DFT results

Q: What does PBEsol give for MgHfSi (space group P63/mmc)?
A: The volume is 17.3 Å³/atom.

Q: What does PBE give for ordered Ga0.4Al0.6 (space group C2/m, no. 12)?
A: The volume is 17.2 Å³/atom.

In the lab, KMnF3 (Pm-3m) shows a volume of 14.70 Å³/atom (298 K, diffraction).
Task: estimate the SevenNet-0 (machine-learned potential) result for cubic perovskite KMnF3 (space group Pm-3m).
Answer: volume 15.5 Å³/atom

Task: estimate the PBEsol result for copper scandium aluminum oxide (Cu2ScAlO4) (space group P-3m1, no. 164).
Answer: volume 11.3 Å³/atom

Task: estimate the PBE result for ordered Zr0.25Hf0.75C (space group R-3m, no. 166).
Answer: volume 12.7 Å³/atom

When Rb2MoO4 (C2/m) is measured, the volume is 20.24 Å³/atom (diffraction).
Q: What does PBEsol give for monoclinic Rb2MoO4?
A: The volume is 19.9 Å³/atom.

Measurements on GaAs (F-43m) find a volume of 22.59 Å³/atom (diffraction).
Q: What does PBEsol give for WZ GaAs?
A: The volume is 22.7 Å³/atom.

In the lab, unstrained Ag (P63/mmc) shows a volume of 18.04 Å³/atom (diffraction).
Q: What does EAM (force field) give for 4H hexagonal Ag (uniaxial strain ∥ [1-100]: +0.75%)?
A: The volume is 17.1 Å³/atom.

Measurements on TaTe2 (C2/m) find a volume of 26.32 Å³/atom (diffraction).
Q: What does PBE+D3(BJ) give for tantalum telluride (TaTe2) (space group R-3m, no. 166)?
A: The volume is 25.9 Å³/atom.

Task: estimate the MACE-MPA-0 (machine-learned potential) result for La2TiFeO6 (space group P4/mmm).
Answer: volume 12.4 Å³/atom

As measured, unstrained CoFe (Pm-3m) has a volume of 11.66 Å³/atom (diffraction).
Q: What does rSCAN give for the Co-Fe compound CoFe (space group Pm-3m, no. 221) (uniaxial strain ∥ [111]: +2%)?
A: The volume is 11.5 Å³/atom.

Task: estimate the LDA result for Na2Hg2CSe (space group P-6m2, no. 187).
Answer: volume 20.8 Å³/atom

Measurements on unstrained NaNbS2 (P63/mmc) find a volume of 17.81 Å³/atom (diffraction).
Q: What does PBE give for NaNbS2 (space group P63/mmc) (-0.75% biaxial strain in the (0001) plane)?
A: The volume is 17.8 Å³/atom.

Q: What does PET-OMAD-S (machine-learned potential) give for Zr3Ti4N7 (space group C2/m) (+0.8% uniaxial strain along [001])?
A: The volume is 10.5 Å³/atom.

Q: What does r2SCAN give for CSi3 (space group R-3m)?
A: The volume is 15.3 Å³/atom.

Q: What does SevenNet-0 (machine-learned potential) give for In4N3As (space group Pmm2)?
A: The volume is 18.8 Å³/atom.

Q: What does vdW-DF-cx give for ordered W0.75Mo0.25S0.5Te1.5 (space group Pm, no. 6) (under 4 GPa)?
A: The volume is 22.1 Å³/atom.

Q: What does PET-OMAD-S (machine-learned potential) give for 2H-GeC (under 4.5 GPa)?
A: The volume is 11.6 Å³/atom.

Q: What does PBEsol give for aluminum phosphide (AlP) (space group Pa-3, no. 205)?
A: The volume is 18.6 Å³/atom.

In experiments on NaPt3B (P6/mmm), the volume is 14.67 Å³/atom (diffraction).
Q: What does PBE give for sodium platinum boride (NaPt3B) (space group P6/mmm, no. 191)?
A: The volume is 15.1 Å³/atom.

Q: What does CHGNet 0.3.0 (machine-learned potential) give for manganese aluminum oxide (Mn2AlO4) (space group Imma, no. 74) (+1% biaxial strain parallel to (001))?
A: The volume is 11.1 Å³/atom.

Task: estimate the PET-MAD-S 1.6 (machine-learned potential) result for Nb4AsP3 (space group C2) (+1.5% biaxial strain in the (010) plane).
Answer: volume 16.6 Å³/atom

Task: estimate the PET-OMat-S (machine-learned potential) result for tantalum titanium silicide (TaTi3Si4) (space group Pmmm, no. 47).
Answer: volume 15.0 Å³/atom

In experiments on Nb5N6 (P63/mcm), the volume is 11.02 Å³/atom (diffraction).
Q: What does SevenNet-l3i5 (machine-learned potential) give for niobium nitride (Nb5N6) (space group P63/mcm, no. 193)?
A: The volume is 11.4 Å³/atom.

Q: What does PBEsol give for ordered Mg0.5Cd0.5PbO2 (space group P4mm, no. 99)?
A: The volume is 16.1 Å³/atom.

Q: What does EAM (force field) give for the Ti-Pt-Al compound TiPtAl2 (space group Fm-3m, no. 225) (under 4.5 GPa)?
A: The volume is 15.9 Å³/atom.

Q: What does LDA give for B2 ScAl?
A: The volume is 18.1 Å³/atom.

Task: estimate the SevenNet-0 (machine-learned potential) result for the Lu-Ce-Sn compound LuCeSn6 (space group P4/mmm, no. 123).
Answer: volume 26.2 Å³/atom

Task: estimate the PBE result for ordered Mg0.75Zn0.25O (space group C2/c, no. 15).
Answer: volume 9.7 Å³/atom

In experiments on unstrained Sr2GaTaO6 (I4/m), the volume is 12.27 Å³/atom (298 K, diffraction).
Task: estimate the PET-OMat-S+D3(BJ) (machine-learned potential) result for Sr2GaTaO6 (space group I4/m) (+0.5% biaxial strain in the (001) plane).
Answer: volume 12.5 Å³/atom

Q: What does rVV10 give for Ge2STe (space group P4/mmm) (at 3 GPa)?
A: The volume is 23.9 Å³/atom.

Task: estimate the PBE+D3 result for calcium magnesium germanide (CaMgGe) (space group F-43m, no. 216).
Answer: volume 25.5 Å³/atom